Calculated properties

SnSiGe2 (P3m1) by r²SCAN0 (remark: doubtful) => calculated energy band gap 0.81 eV
CTe2 (Pa-3), at 3 GPa by B3LYP => calculated smallest direct gap 1.766 eV
TiRhPtIn intermetallic (I-4m2, #119) by PET-OMat-S (machine-learned potential) (remark: without LO-TO splitting) => maximum zone-center phonon frequency (no LO-TO splitting) 230 cm^-1
Al2B (P63/mmc) by rev-vdW-DF2 (remark: doubtful) => density of states N(E) averaged over approximately EF ± 0.2 eV 0.417 states/eV per atom
Cd3Zn3Te5Se (Cm) by r²SCAN+rVV10 => average Cd-site bond length (4 nearest neighbors) 2.818 angstrom
delta′-NbN (P63/mmc), -0.8% uniaxial strain along [0001] by HSE06 => volume per atom 10.4 Å^3/atom; vs experimental value: unstrained NbN (P63/mmc): volume 10.55 Å³/atom (diffraction)
MgHg2Zn2Te5 (magnesium mercury zinc telluride) (R3m, #160) by MGGAC => orientationally averaged effective hole mass (harmonic average) 0.286 mₑ
BClBrI (P21/m, #11) by r²SCAN+D3(BJ) (remark: without LO-TO splitting) => maximum zone-center phonon frequency (no LO-TO splitting) 879 cm^-1
Cs2HgPbSe4 (cesium mercury lead selenide) (I-4, #82) by r2SCAN => conduction-band effective mass 0.37 mₑ
Li3Ga intermetallic (Fm-3m, #225), -3.6% isotropic strain within the (110) plane by LDA => lowest optical phonon frequency at Γ (imaginary shown as negative) 218.9 cm^-1
ZnAgRhH6 (zinc silver rhodium hydride) (F-43m, #216) by PBEsol => lowest optical phonon frequency at Γ (imaginary shown as negative) -503.9 cm^-1, average electronic part of the relative permittivity 8.228, polarization-averaged long-wavelength refractive index 2.869, birefringence (ne − no) 0.000
La2PtAu intermetallic (R-3m, #166) by WC => heat of formation -0.84 eV per atom
GaAgSe2O8 (C2/m, #12) by HSE06 => average Ga-site bond length (6 nearest neighbors) 1.975 angstrom
YScAg4 (C2/m) by PBEsol => lattice parameter a 9.620 angstrom, unit-cell edge length b 3.589 angstrom, c 7.208 angstrom, density 8.117 g/cm3, average nearest-neighbor distance 2.891 angstrom, β (conventional cell) 111.7 °
Ba4SSe3 (Pmmm, #47) by r²SCAN+D3(BJ)-ATM => orientationally averaged effective hole mass (harmonic average) 0.548 mₑ
PtS2Cl2 (C2/m), +0.8% uniaxial strain along [010] by HSE06+D3 => lattice parameter a 13.83 angstrom, unit-cell edge length b 3.612 angstrom, c 4.298 angstrom, density 5.165 g/cm3, average nearest-neighbor distance 2.212 angstrom, shortest S–neighbor distance in the first coordination shell 2.063 angstrom